At the revTPSS level, cubic lithium phosphate (P-43m) shows a calculated smallest valence-to-conduction band gap at the same k-point of 6.119 eV. In experiments on Li3PO4 (Pnma), the optical gap is 8.16 eV (single crystal, 293 K, optical absorption edge at K = 100 cm-1).